In experiments on TiSnO3 (R-3), the band gap is 1.82 eV (powder, diffuse reflectance). According to HSE06, tetragonal TiSnO3 has a theoretical least direct gap of 3.32 eV and a theoretical band gap with spin-orbit coupling of 2.13 eV.
At the r²SCAN level, the (11-20) surface plane of Sc2IrO6 [P321, No. 150] (remark: may be polar) shows a surface energy of 1.4 J/m2.
According to r²SCAN, AuSc16Mo7O48 [Fmmm, No. 69] has a formation energy of -2.9 eV/atom.
According to HSE06, AlN [F-43m] (carriers: electrons) (remark: or more) has a least vertical distance from the electrons' band to the next, near its edge, in HSE06 of 3 eV and a least vertical distance from the electrons' band to the next, near its edge, in HSE06, up to 5 eV of 5.00 eV.
According to r²SCAN, Au8In3Sn [Cm, No. 8] has a magnetic moment of 0.0 μB/atom.
According to PET-MAD, the (10-12) surface of LaMgNi2Ge2 [P-3m1] has an adsorption energy of whole NH3 by a learned potential, which relaxed the structures of -0.94 eV.
According to r²SCAN, the (123) surface plane of Ti5VIr6 [Immm, No. 71] (remark: on (123), with the saddle 0.70 eV below the gas) has a barrier to splitting gaseous H2O in r2SCAN of 0.00 eV.
According to r²SCAN, Hf4TiN6 [Cmcm] (remark: the magnetic order is undecided) has a largest atomic moment of 0.35 μB, a magnetisation of 0.00 T, a size of the spin polarisation at Fermi level of 0.00 % and a lead of parallel spins over the best other order of -2 meV per magnetic atom.
At the r²SCAN+rVV10 level, Ca11Bi10 [I4/mmm, No. 139] shows a volume of 31 Å³/atom.
At the r²SCAN+rVV10 level, LiRhGe4 [I4/mcm, No. 140] shows an elongation of the equilibrium shape of 1, a flatness of the equilibrium shape of 1.1, a share of the equilibrium shape on its main form of face of 33 %, a mean surface energy of the equilibrium shape of 0.99 J/m², a formation energy of a 5 nm particle of -0.135 eV per atom and a sphericity of the equilibrium shape of 0.95.
At the G0W0 with the Bethe-Salpeter equation (from r²SCAN) level, NaAcS2 [R-3m, No. 166] shows an energy of the lowest direct exciton by G0W0 and the Bethe-Salpeter equation of 4.25 eV.
According to r²SCANh, Bi6TeO12 [R-3, No. 148] has a theoretical least direct gap of 3.93 eV, a theoretical band gap with spin-orbit coupling of 3.49 eV and a density of 8.79 g/cm³.
Experiment gives CuTaO3 (R-3c) a band gap of 2.23 eV (powder, diffuse reflectance). According to r²SCAN+U, CuTaO3 [R-3, No. 148] has a theoretical band gap of 2.5 eV.
According to HSEsol, TaZn7Ge8As12P4 [P1] has a magnetic moment of 0.0 μB/atom.
According to r²SCAN+rVV10, a neutral Bi vacancy in BaBi2F8 [C2/m] (Bi-rich) has a formation energy of 9.3 eV.
At the r²SCAN level, Y4BiS2 [Cmcm, No. 63] shows a volume of 25 Å³/atom.
At the r²SCAN level, Zr10N2H [P1] (no spin) shows a formation energy of -0.7 eV/atom.
According to r²SCAN, Ag4Cd3Al [P4/mmm, No. 123] has a theoretical band gap of 0.0 eV.
According to r²SCAN, Ta4Tc [I4/m, No. 87] has an elongation of the equilibrium shape of 1, a flatness of the equilibrium shape of 1, a mean surface energy of the equilibrium shape of 2.923 J/m², a formation energy of a 5 nm particle of 0.139 eV per atom and a sphericity of the equilibrium shape of 0.96.
At the r²SCAN level, the (10-1) surface plane of Hf15PdC8N8 [P1, No. 1] shows a surface energy of 2.4 J/m2.
According to r²SCAN, the (131) surface plane of Ge5Se6 [C2/m, No. 12] has a surface energy of 0.1 J/m2.
According to r²SCAN+rVV10, Ce2BiTe [P4/mmm] (remark: the magnetic order is undecided) has a magnetic moment of 0.0 μB/atom.
At the r²SCAN+U+rVV10 level, perovskite TmCrO3 shows a formation energy of -3.3 eV/atom.
According to r²SCAN+rVV10, averaged at 300 K, AgAlTe2 [I-42d, No. 122] has a mean hole mass of 0.57 mₑ.